DFT results

C15 LaRu2 by DFT-PBE → density of states within about 0.2 eV of the Fermi level 1.415 states/eV per atom
cubic vanadium antimonide (V3Sb) (Pm-3n), lattice parameters set to Nb3Sb values by DFT-PBE (remark: doubtful) → density of states within about 0.2 eV of the Fermi level 0.866 states/eV per atom
gold, biaxial ε∥ = -1.5%, (110) plane by PBE+SOC → density of states within about 0.2 eV of the Fermi level 0.292 states/eV per atom, mean Fermi velocity 13.10 10⁵ m/s
platinum, at 20 GPa by DFT (LDA) → density of states within about 0.2 eV of the Fermi level 1.582 states/eV per atom, mean Fermi velocity 4.861 10⁵ m/s, Drude plasma energy (mean over directions) 9.614 eV, resistivity times mean free path, ρλ (mean over directions) 3.257 10⁻¹⁶ Ω m² [lab value: Pt (Fm-3m) at ambient pressure: plasma energy = 5.1 eV]
palladium, biaxial ε∥ = +1.5%, (001) plane by DFT (r2SCAN) → density of states within about 0.2 eV of the Fermi level 2.040 states/eV per atom, mean Fermi velocity 2.943 10⁵ m/s, Drude plasma energy (mean over directions) 7.292 eV, Drude plasma energy (in the basal plane) 7.301 eV, Drude plasma energy (along c) 7.275 eV, resistivity times mean free path, ρλ (mean over directions) 4.399 10⁻¹⁶ Ω m² [lab value: unstrained Pd (Fm-3m): plasma energy = 5.5 eV, plasma energy = 5.46 eV (Drude fit by eye to infrared optical constants)]
AlB2-type niobium diboride (P6/mmm) by PBE+rVV10L → density of states within about 0.2 eV of the Fermi level 0.342 states/eV per atom, mean Fermi velocity 8.151 10⁵ m/s, Drude plasma energy (mean over directions) 8.441 eV, Drude plasma energy (in the basal plane) 8.335 eV, Drude plasma energy (along c) 8.652 eV, resistivity times mean free path, ρλ (mean over directions) 6.034 10⁻¹⁶ Ω m²
Heusler LuNi2Sn by DFT-PBEsol → density of states within about 0.2 eV of the Fermi level 0.638 states/eV per atom, mean Fermi velocity 3.986 10⁵ m/s, shear modulus (Hill average) 47.17 GPa, Young's modulus (Hill average) 126.7 GPa, elastic constant C11 186.9 GPa, elastic constant C12 108.1 GPa
tetragonal hafnium silicon selenide (P4/nmm), lattice parameters set to HfSiS values by DFT-PBEsol → density of states within about 0.2 eV of the Fermi level 0.146 states/eV per atom